DFT results

| Formula | Symmetry | System | Functional | Mean atomic volume [Å^3/atom] | observed |
|---|---|---|---|---|---|
| triclinic Mn₂Al₂O₇ | P1̄, no. 2 | - | r2SCAN | 9.0 | - |
| orthorhombic InSbO₃ | Pnma, no. 62 | - | r2SCAN+rVV10 | 13.3 | - |
| cubic YMgCu₄ | F4̄3m, no. 216 | - | r2SCAN | 15.3 | - |
| rhombohedral PtSi₃ | R3̄m, no. 166 | - | r2SCAN | 17.9 | - |
| tetragonal LiYVO₄ | P4̄2₁m, no. 113 | - | r2SCAN+U | 11.1 | - |
| rhombohedral Fe₃O₄ | R3̄, no. 148 | - | r2SCAN+U | 13.9 | Fe3O4 (Fd-3m): volume = 10.57 Å³/atom (diffraction) |
| rhombohedral Ni₂SiTe₄ | R3̄m, no. 166 | - | r2SCAN+rVV10 | 22.0 | - |
| Y2CoVN4 | P21/m | - | r2SCAN | 14.1 | - |
| trigonal Sr₂AgCdSnBi | P3m1, no. 156 | - | r2SCAN | 29.8 | - |
| trigonal In₃C₂ | P3̄m1, no. 164 | - | r2SCAN | 17.8 | - |
| Zn3PtO5 | P-1 | - | r2SCAN | 12.6 | - |
| tetragonal K₈Os₃TaNb₄O₂₄ | P4/mmm, no. 123 | - | r2SCAN | 12.4 | - |
| ZnHfS3 | Pnma | no spin | r2SCAN+rVV10 | 21.2 | - |
| monoclinic SrNiIn₂O₅ | C2/m, no. 12 | - | r2SCAN+U | 12.5 | - |
| BiTa2S7 | P21/m | - | r2SCAN+rVV10 | 22.1 | - |
| ZrNi2 | Fd-3m | - | r2SCAN | 13.8 | volume = 13.78 Å³/atom (diffraction) |
| Mn2As2Se5 | P-1 | - | r2SCAN+rVV10 | 22.4 | - |
| monoclinic Hf₂Te₅ | P2₁/m, no. 11 | - | r2SCAN+rVV10 | 30.4 | - |
| tetragonal Ag₂₃Cd₁₅Zn₆S₉ | P4̄m2, no. 115 | - | r2SCAN+rVV10 | 19.3 | - |
| monoclinic Co₂F₇ | C2/c, no. 15 | - | r2SCAN+U | 12.2 | - |
| trigonal VCo₃Be₂ | P3̄m1, no. 164 | - | r2SCAN | 9.6 | - |
| Cu5InO4 | C2/c | - | r2SCAN | 12.3 | - |
| Cu4FeAl3O8 | R-3m | - | r2SCAN+U | 10.3 | - |
| tetragonal HfTaMoFe₆ | I4₁md, no. 109 | - | r2SCAN | 13.7 | - |